Computed values

Ga₅P₂As₃ [#8], Cd atom occupying a Ga lattice site (site 1 of 5), 1 in 15; GGA-PBEsol; calculated widest band gap in the vicinity of the Fermi level: 0.705 eV; calculated occupied-unoccupied gap: 0.000 eV [experiment: undoped GaAs0.6P0.4 (alloy, F-43m): band gap 1.91 eV (300 K)]
rock salt TlCl; GGA-PBE; calculated widest band gap in the vicinity of the Fermi level: 2.245 eV; calculated occupied-unoccupied gap: 2.245 eV [experiment: TlCl (Pm-3m): band gap 3.22 eV (indirect)]
In₂PAs [#156], neutral P-site vacancy, 36-atom cell; GGA-PBEsol; average outward movement of the atoms coordinating the defect site: -0.253 Å; maximum host-atom displacement: 0.753 Å
CuAu-type CuInSe₂, neutral interstitial O atom, 32-atom cell, from the pure elements; r²SCAN+D4; formation energy E_f: -0.07 eV